Simulation summary

Q: What does SevenNet-l3i5+D3(BJ) (machine-learned potential) give for SrZn2F6 (C2/m, monoclinic)?
A: The wavenumber of the lowest-lying optical phonon at the Brillouin zone centre (negative if imaginary) is 71.51 cm⁻¹.

Q: What does DFT-r2SCAN give for Zr2As (P4/nmm, tetragonal)?
A: The a-axis length is 3.919 Å, the unit-cell edge length c is 7.736 Å, the density is 7.196 g/cm3, the mean distance to the closest neighbouring atom is 2.791 Å and the As–neighbour distance averaged over the 9 closest atoms is 2.862 Å.

Q: What does DFT-HSE06 give for SrMgAgSn2 (I-4m2, tetragonal)?
A: The C33 is 99.42 GPa, the C44 is 29.64 GPa, the Poisson's ratio (Voigt–Reuss–Hill average) is 0.263, the aggregate compressional wave velocity V_P is 3.822 km s⁻¹, the speed of sound (shear waves, polycrystal) is 2.168 km s⁻¹ and the Debye temperature derived from elastic moduli is 240.2 K.

Q: What does DFT-r2SCAN give for LiIrSe2 (R-3m, rhombohedral) (biaxial ε_∥ = -1.5%, (11-20) plane)?
A: The mean atomic volume is 18.2 A^3/atom.

Q: What does DFT-r2SCAN give for LaZnGa2 (P4/mmm, tetragonal)?
A: The basal-plane ρλ is 15.65 10⁻¹⁶ Ω m² and the ρλ along the c-axis is 15.19 10⁻¹⁶ Ω m².

Task: estimate the r²SCAN+SOC result for W3Zn2CdAl6 (Fmmm, orthorhombic).
Answer: DOS within ~0.4 eV of E_F 0.096 states/eV per atom

Task: estimate the DFT-PBEsol result for Mg6NPBi2 (Fm-3m, cubic).
Answer: mean atomic volume 19.8 A^3/atom

Q: What does DFT-r2SCAN give for ordered WTaSi3.5Ge0.5 (I4mm, tetragonal)?
A: The density is 9.790 g/cm3, the mean distance to the closest neighbouring atom is 2.627 Å, the a-axis length is 4.595 Å, the unit-cell edge length c is 16.05 Å and the ⟨d_NN⟩ (Ta site, 10-fold coordination) is 2.683 Å.

Task: estimate the HISS+SOC result for MAX-phase Ta2GaC (biaxial ε_∥ = +1.2%, (0001) plane).
Answer: DOS within ~0.2 eV of E_F 0.334 states/eV per atom, E_strained − E_unstrained 4.368 meV/atom and average in-plane normal stress (+ tensile, − compressive) 3.880 GPa

Task: estimate the HSE06+D3 result for GaCl3 (P-1, triclinic) (at 3 GPa).
Answer: wavenumber of the lowest-lying optical phonon at the Brillouin zone centre (negative if imaginary) 52.16 cm⁻¹

Q: What does HISS+SOC give for wolframite-type ScNbO4 (P2/c, monoclinic)?
A: The computed E_gap is 5.97 eV.
In experiments on it, the band gap is 4.8 eV (monoclinic wolframite-type, powder, UV-vis diffuse reflectance).

Q: What does PET-OMat-S (machine-learned potential) give for SrLiAs (P-6m2, hexagonal) (remark: without LO-TO splitting)?
A: The top zone-centre optical mode is 387 cm⁻¹.

Q: What does DFT-r2SCAN give for Cr3Ge (Pm-3n, cubic) (biaxial ε_∥ = -3%, (001) plane)?
A: The mean atomic volume is 11.3 A^3/atom.

Q: What does DFT-HSE06 give for Rb2NaNbO4 (I-42m, tetragonal)?
A: The mean atomic volume is 21.2 A^3/atom.

Q: What does HSE06+D3(BJ) give for Sb4Se3 (R-3m, rhombohedral) (uniaxially strained by +2% along [1-100], zero transverse strain)?
A: The computed E_gap is 0.00 eV.

Task: estimate the DFT-HSE06 result for ScPt2In (Cmcm).
Answer: formation energy -1.08 eV atom⁻¹

Q: What does DFT-r2SCAN give for ordered Sn0.4Si0.2Ge0.4 (R3m, rhombohedral) (at 6 GPa)?
A: The mean atomic volume is 24.8 A^3/atom.

Task: estimate the DFT-HSE06 result for CaTiPd2 (P4/mmm, tetragonal) (constrained to the CaTiNi2 lattice) (remark: doubtful).
Answer: Fermi-surface average of v_F 4.163 10⁵ m/s

Task: estimate the SevenNet-0 (machine-learned potential) result for SrPt3Zn2 (P6/mmm, hexagonal).
Answer: K_0 133 GPa

Task: estimate the SCAN+rVV10 result for Li2ZnGeTe4 (I-4, tetragonal).
Answer: computed E_gap 1.19 eV

Q: What does DFT-PBEsol give for ordered Ga0.75Al0.25P0.5Sb0.5 (Cmm2, orthorhombic) (+1.5% uniaxial deformation along [001])?
A: The mean atomic volume is 24.3 A^3/atom.

Task: estimate the GAM result for MgSc2Se4 (I-42m, tetragonal).
Answer: harmonic average of the effective mass of holes over crystal directions 2.012 m₀, VRH shear modulus G 9.93 GPa, E_Hill 26.12 GPa, C11 31.87 GPa and C12 21.57 GPa

Task: estimate the DD-r²SCANH result for HfSnO4 (Cmmm, orthorhombic).
Answer: computed direct band gap 5.042 eV

Q: What does DFT-r2SCAN give for KRbRuS2Cl4 (I-4m2, tetragonal)?
A: The conduction-band effective mass is 1.27 m₀.

Task: estimate the DFT-r2SCAN result for Bi2O2Te (I4/mmm) (-1.6% biaxial strain in the (110) plane) (remark: without LO-TO splitting).
Answer: top zone-centre optical mode 417 cm⁻¹

Q: What does PBEsol+DMFT give for MgScTi (P3m1, trigonal) (constrained to the MgScZr lattice)?
A: The largest persistent d-electron local moment in the paramagnet is 0.370 Bohr magnetons, the largest equal-time local magnetic moment of any d shell is 1.771 Bohr magnetons and the quasiparticle mass renormalization is 1.191.

Q: What does DFT-PBEsol give for defect chalcopyrite HgAl2Se4 (I-4, tetragonal)?
A: The C44 is 29.63 GPa, the largest normal-mode wavenumber at the simulation cell's Brillouin-zone center is 372.4 cm⁻¹, the Poisson's ratio (Voigt–Reuss–Hill average) is 0.267, the aggregate compressional wave velocity V_P is 3.451 km s⁻¹, the speed of sound (shear waves, polycrystal) is 1.946 km s⁻¹ and the Debye temperature derived from elastic moduli is 219.4 K.

Q: What does DFT-PBEsol give for ordered Si0.5Ge0.5 (P3m1, trigonal) (at 3 GPa)?
A: The mean atomic volume is 20.5 A^3/atom.

Task: estimate the DFT-HSE06 result for ottemannite (Sn2S3) (Pnma, orthorhombic).
Answer: a-axis length 9.270 Å, lattice constant b 3.741 Å, unit-cell edge length c 14.61 Å, density 4.375 g/cm3, mean distance to the closest neighbouring atom 2.552 Å and minimum first-shell distance around S 2.512 Å
Experiment gives Sn2S3 (Pnma) a = 8.878, b = 3.751, c = 14.02 Å (diffraction, on the paper's own axes) and a density of 4.806 g/cm³ (ottemannite, calculated from X-ray cell).

Task: estimate the DFT (LDA) result for ordered Cs0.5K0.5TlPb (P4mm, tetragonal) (remark: without LO-TO splitting).
Answer: top zone-centre optical mode 102 cm⁻¹

Q: What does HSE06+BSE give for chalcopyrite ZnSiN2?
A: The RI at 589 nm (incl. excitons) is 2.335.
Experimentally, ZnSiN2 (Pna21) has a refractive index of 2.205 (film, at 676.4 nm, along c, TE max guided mode, assumed to be n_z).

Task: estimate the DFT (LDA) result for Mg3CdTe3S (R3m).
Answer: formation energy -0.82 eV atom⁻¹